At the r2SCAN+U level, NiAl(BO3)2 in P-1 shows a maximum local magnetic moment of 1.08 Bohr magnetons, a saturation magnetic polarisation J_s of 0.00 T and a ferromagnetic stabilization energy relative to the lowest competing magnetic order of -1.9 meV per magnetic atom.

At the DFT-HSE06 level, PbSnMo2S6 in Pc shows a calculated smallest direct band-gap energy E_g,dir of 1.06 eV.

According to r2SCAN+rVV10, PdCl2 in No. 136 has a density of 4.00 g/cc and a cohesive energy of 3.01 eV/atom. Experimentally, PdCl2 (phase not stated) has a density of 4 g/cm³ (291 K) and a cohesive energy of 2.83 eV per atom (heats of formation).

At the DFT-r2SCAN level, ZnFe2Se4 in I-4 shows a density of 4.91 g/cc and a cohesive energy of 3.46 eV/atom.

According to r2SCAN+U+rVV10, RbMnCl4 in No. 148 has a volume per atom of 27.0 Å^3/atom.

According to an optimally tuned hybrid with spin-orbit coupling, ordered Cd0.75Zn0.25S in No. 215 has a calculated bandgap energy of 2.83 eV.

According to r2SCAN+rVV10, Rb2PdC4 in No. 164 has a density of 2.87 g/cc, an energy relative to the most stable decomposition products of 263 meV atom⁻¹ and a cohesive energy of 5.05 eV/atom.

At the DFT-PBE level, LaPdSi in No. 194 shows a formation energy from the elements of -0.91 eV/atom.

According to r2SCAN+rVV10, KAs4O6Cl in P6/mmm has a volume per atom of 17.3 Å^3/atom. In the lab, KAs4O6Cl (P6/mmm) shows a volume of 17.68 Å³/atom (diffraction).

At the r2SCAN+rVV10 level, Ag2S4O13 in C2 shows a magnetic moment of 0.00 Bohr magnetons per atom.

According to DFT-r2SCAN, LaLu2BiO6 in No. 26 has a volume per atom of 14.5 Å^3/atom.

According to DFT-r2SCAN, Ti4FeGeSb2 in No. 140 (spin polarization neglected) has a volume per atom of 16.6 Å^3/atom.

At the DFT-PBE level, K6AsI3 in P21/c shows a volume per atom of 50.6 Å^3/atom.

At the r2SCAN+U level, CsV(SO4)2 in No. 147 shows a density of 3.40 g/cc.

According to DFT-HSE06, OsInGa2 in No. 14 has a calculated smallest direct band-gap energy E_g,dir of 1.41 eV.

At the r2SCAN+rVV10 level, Li2CuO2 in P21/c shows a volume per atom of 8.5 Å^3/atom. In the lab, Li2CuO2 (Immm) shows a volume of 9.85 Å³/atom (diffraction).